Compound  Symmetry  Theory  Result  expt.
NaNbN2  No. 166  HSE06  calculated minimum direct band gap 2.22 eV; calculated Eg (with SOC) 1.88 eV  -
Ag7CmNbV7O8F32  No. 1  HSE06  calculated minimum direct band gap 1.04 eV  -
MgZnGa2Al2Te2Se6  No. 164  HSE06  calculated minimum direct band gap 1.71 eV; calculated Eg (with SOC) 1.47 eV  -
LiSiB6  No. 74  HSE06  calculated minimum direct band gap 2.75 eV  -
CsAg2PaTe2S2  No. 12  HSE06  calculated minimum direct band gap 1.20 eV; calculated Eg (with SOC) 0.74 eV  -
Na2BaCuAlSi3  No. 31  r2SCANh  calculated minimum direct band gap 0.82 eV; calculated Eg (with SOC) 0.77 eV; theoretical density 3.08 g/cm^3; energy above the convex hull of competing phases 75 meV/atom  -
TaMo2Te5I  No. 59  r2SCAN  calculated minimum direct band gap 0.97 eV  -
NaLi3Mg4Sb4O16  No. 5  HSE06  calculated minimum direct band gap 4.79 eV  -
MoZn4In7Sn4P15Cl  No. 1  r2SCANh  calculated minimum direct band gap 1.37 eV; theoretical density 4.64 g/cm^3; energy above the convex hull of competing phases 125 meV/atom  -
RuAsSe  No. 14  HSE06  calculated minimum direct band gap 1.59 eV; calculated Eg (with SOC) 1.23 eV  -
Cs2AgYCl6  No. 225  HSE06  calculated minimum direct band gap 5.70 eV  -
Cu3AsS4  I-42m  HSE06  calculated minimum direct band gap 1.26 eV; calculated Eg (with SOC) 1.17 eV; theoretical density 4.43 g/cm^3; energy above the convex hull of competing phases -31 meV/atom  band gap = 1.2 eV, density = 4.4 g/cm³ (luzonite)